vdW-DF3-opt2 run on BiHgS₂Cl (C2/m, no. 12) finished: volume = 27 Å³ per atom
r²SCAN run on Fe(OH)₂F (P1, no. 1) finished: volume = 9 Å³ per atom
r²SCAN run on AgBe₃AlO₅ (R3m, no. 160) finished: volume = 8 Å³ per atom
GGA-PBE run on RaUN₃ (Pm-3m, no. 221) finished: volume = 17 Å³ per atom
r2SCAN+U run on Cs₃Mn₂O₅ (I2₁3, no. 199) finished: volume = 22 Å³ per atom
GGA-PBE run on Sn2Se3 (Cmcm) finished: volume = 28 Å³ per atom
r²SCAN run on CaCu5-type LaNi₅ (P6/mmm, no. 191) finished: volume = 14 Å³ per atom [expt.: volume 14.42 Å³/atom (diffraction)]
r²SCAN run on Rb₃(SeO₄)₂ (C2/m, no. 12) finished: volume = 18 Å³ per atom
GGA-PBE run on Li₂TlSb (Fm-3m, no. 225) finished: volume = 22 Å³ per atom
r2SCAN+rVV10 run on CuGaI2 (I4/mcm) finished: volume = 28 Å³ per atom
r²SCAN run on Ca₂BiO₄ (Pbam, no. 55) finished: volume = 14 Å³ per atom
r²SCAN run on Ag₄P₂O₇ (Cm, no. 8) finished: volume = 15 Å³ per atom
GGA-PBE run on NiAs-type MgTe finished: volume = 27 Å³ per atom [expt.: MgTe (P63mc): volume 33.00 Å³/atom (diffraction)]
r2SCAN+U run on NaMnB₂O₅ (C2/c, no. 15) finished: volume = 10 Å³ per atom
r²SCAN run on OsAsTe (P2₁2₁2, no. 18) finished: volume = 20 Å³ per atom
GGA-PBE run on OH₃Cl (R3m, no. 160) finished: volume = 15 Å³ per atom
r²SCAN run on Ca₂RuO₄ (Cmce, no. 64) finished: volume = 12 Å³ per atom [expt.: Ca2RuO4 (Pbca): volume 12.69 Å³/atom (diffraction)]
r²SCAN run on Ba₂InHO₃ (Immm, no. 71) finished: volume = 16 Å³ per atom
r²SCAN run on beta-pyrochlore RbOs₂O₆ finished: volume = 14 Å³ per atom [expt.: volume 14.34 Å³/atom (2 K, diffraction)]
r²SCAN run on CoInCm₂O₆ (P2₁/c, no. 14) finished: volume = 12 Å³ per atom
GGA-PBE run on TiNb₂Ni₄Pt₃ (Cm, no. 8) finished: volume = 14 Å³ per atom
r²SCAN run on Pa₃NiAs₆ (P4/nmm, no. 129) finished: volume = 20 Å³ per atom
r²SCAN run on LiAgV₂O₆ (C2, no. 5), ISPIN = 1 finished: volume = 13 Å³ per atom
r2SCAN+U run on Li₅Ni₂F₁₂ (R3, no. 146) finished: volume = 10 Å³ per atom